| formula | symmetry | case | functional | computed minimum direct band gap [eV] | experiment |
|---|---|---|---|---|---|
| Cs2HfCl3I3 | R3m | - | GW (G0W0@PBE) | 4.989 | - |
| WMoSe4 | P-6m2 | - | DFT-r2SCAN | 1.413 | WMoSe4 (alloy, P63/mmc): smallest direct gap 1.56 eV (optical absorption at room temperature) |
| YLuO3 (yttrium lutetium oxide) | P3m1 | in the LaLuO3 lattice | AM05 | 3.813 | - |
| Cd3MgS2Se2 | Cmm2 | - | DFT-PBEsol | 1.177 | - |
| LaTaO4 (lanthanum tantalum oxide) | Cmc2_1 | - | DFT-PBE | 3.516 | - |
| CaV2O6 | C2/m | - | BLYP | 2.694 | - |
| Al2PAs | P-4m2 | in the Ga2PAs lattice | RPBE+D3+SOC | 1.485 | - |
| BaZrO3 (barium zirconium oxide) | I4/mcm | - | DFT (LDA) | 3.056 | BaZrO3 (cubic perovskite, Pm-3m): smallest direct gap 4.89 eV (UV-visible transmittance) |
| berthierite (FeSb2S4) | Pnma | - | HSEsol | 1.927 | - |
| InAlO3 | R32 | +0.8% biaxial strain in the (11-20) plane | HSE06@PBE | 4.418 | - |
| WMoS4 (tungsten molybdenum sulfide) | Pm | +1% isotropic strain within the (001) plane | HSE06@PBE | 2.121 | unstrained Mo0.5W0.5S2 (alloy, 2H, P63/mmc): smallest direct gap 1.94 eV (80 K, reflectance spectroscopy) |
| Mg2SnSiN4 | I-4 | - | TPSS | 2.469 | - |
| anatase TiO2 | I4_1/amd | initial space group C2/c | revPBE | 2.541 | smallest direct gap 3.5 eV (anatase) |
| In2Ga2SeSTe2 | - | sheet | GLLB-SC | 2.606 | - |
| ZnSnAl4O8 (zinc tin aluminum oxide) | C2/m | +1.5% isotropic strain within the (001) plane | GLLB-SC | 2.089 | - |
| ZnGeP2 | Pna2_1 | - | PBE+U | 1.184 | ZnGeP2 (I-42d): smallest direct gap 2.34 eV (300 K, reflectance spectra) |
| Hf2ZrTiO8 (hafnium zirconium titanium oxide) | I-42m | uniaxial [110] strain of +1% | DFT-PBEsol | 3.441 | - |
| GeSi5C6 | P3m1 | uniaxial [11-20] strain of -1.5% | HSE06@PBE | 4.079 | - |
| GeO2 | Pccn | +4.5% biaxial (001) strain at constant perpendicular cell length | DFT-r2SCAN | 3.175 | unstrained GeO2 (rutile, P42/mnm): band gap 4.6 eV (single crystal, spectroscopic ellipsometry) |
| NaLiNb2O6 (sodium lithium niobium oxide) | R3 | - | HSE06@PBE | 5.984 | - |
| In3GaO6 (indium gallium oxide) | R3 | +1.12% shear deformation between [0001] and [11-20] | TPSS | 1.327 | - |
| AlN (aluminum nitride) | F-43m | - | HSE06@PBE | 5.517 | AlN (F-43m): smallest direct gap 5.93 eV (film, spectroscopic ellipsometry) |
| YAlO3 | R32 | -1% biaxial strain in the (0001) plane | DFT-r2SCAN | 5.187 | - |
| Hg3Zn5S8 (mercury zinc sulfide) | P3m1 | +3% biaxial (0001) strain at constant perpendicular cell length | HSE06@PBE | 1.353 | - |